Computed values

When tetragonal intermetallic Cu5Zn4In in No. 123 (ε_[110] = -1.6%, uniaxial) is calculated with MACE-MPA-0 (machine-learned potential), the atomic volume is 13.8 Å³ per atom.
When CuSi in Immm is calculated with DFT-r2SCAN, the atomic volume is 13.8 Å³ per atom.
When In2Ga4TeS3Se2 in Cm is calculated with HSE06+D3, the atomic volume is 26.4 Å³ per atom.
When n = 3 Ruddlesden–Popper O10Sr4Ti3 is calculated with DFT-PBEsol, the atomic volume is 12.5 Å³ per atom.
When monoclinic KO8S2V in No. 12 is calculated with DFT-PBEsol, the atomic volume is 13.8 Å³ per atom.
We ran DFT (LDA) on trigonal AsGa6P2Sb3 in No. 156 (+1% (0001) biaxial strain) and found that its atomic volume is 24.5 Å³ per atom.
We ran r²SCAN+D3(BJ) on monoclinic C8H4N2S2 in No. 14 (P = 1.5 GPa) and found that its atomic volume is 10.6 Å³ per atom. In the lab, C8H4N2S2 (P21/c) at ambient pressure shows a volume of 11.69 Å³/atom (153 K, diffraction).
When monoclinic CuO8Sb2Sr2 in No. 12 is calculated with MACE-MPA-0 (machine-learned potential), the atomic volume is 17.8 Å³ per atom.
When monoclinic Br4CdGe in No. 12 is calculated with BEEF-vdW, the atomic volume is 32.7 Å³ per atom.
When hexagonal zirconium sulfide (ZrS2) in No. 186 is calculated with r²SCAN+D3(BJ), the atomic volume is 23.0 Å³ per atom.
When trigonal BrClH2O2PbSr in No. 156 (ε_[11-20] = -0.8%, uniaxial) is calculated with MS1, the atomic volume is 19.8 Å³ per atom.
We ran DFT-r2SCAN on orthorhombic iron cobalt germanide (FeCo3Ge) in No. 63 (P = 6 GPa) and found that its atomic volume is 11.1 Å³ per atom.
We ran r²SCAN+D3(BJ) on triclinic CH7F5N6O2S in No. 2 (P = 1 GPa) and found that its atomic volume is 9.0 Å³ per atom. Experimentally, CH7F5N6O2S (P-1) at ambient pressure has a volume of 10.11 Å³/atom (293 K, diffraction).
We ran rev-vdW-DF2 on orthorhombic zirconium tin selenide (ZrSnSe4) in No. 44 and found that its atomic volume is 26.2 Å³ per atom.
When tetragonal magnesium gold indium sulfide (Mg2AuInS4) in No. 121 (+2% (001) biaxial strain) is calculated with PET-MAD-S 1.6 (machine-learned potential), the atomic volume is 23.6 Å³ per atom.
We ran DFT-r2SCAN on PtCu3Al6 in P3m1 (-1.2% biaxial strain in the (0001) plane) and found that its atomic volume is 14.7 Å³ per atom.
When KLiSn4Cl10 in I422 (at 3 GPa) is calculated with DFT-r2SCAN, the atomic volume is 23.8 Å³ per atom.
When monoclinic Al4CaPd2Si2Sr in No. 5 (-2.4% (100) biaxial strain) is calculated with DFT-r2SCAN, the atomic volume is 18.6 Å³ per atom.
When cubic CsPo in No. 216 is calculated with DFT-r2SCAN, the atomic volume is 88.5 Å³ per atom.
We ran DFT-PBEsol on tetragonal yttrium scandium germanide (YScGe) in No. 139 and found that its atomic volume is 22.5 Å³ per atom.
We ran r²SCAN+rVV10 on Mn5CoNi in R3m (-2% biaxial strain in the (0001) plane) and found that its atomic volume is 10.0 Å³ per atom.
When Zr6SiAs2 in P-62m is calculated with DFT-PBEsol, the atomic volume is 19.3 Å³ per atom.
We ran DFT-r2SCAN on Fe2TlS2 in I4/mmm and found that its atomic volume is 17.4 Å³ per atom.
When Mg6TiO8 in Fm-3m (+1% uniaxial strain along [001]) is calculated with DFT-PBEsol, the atomic volume is 10.1 Å³ per atom.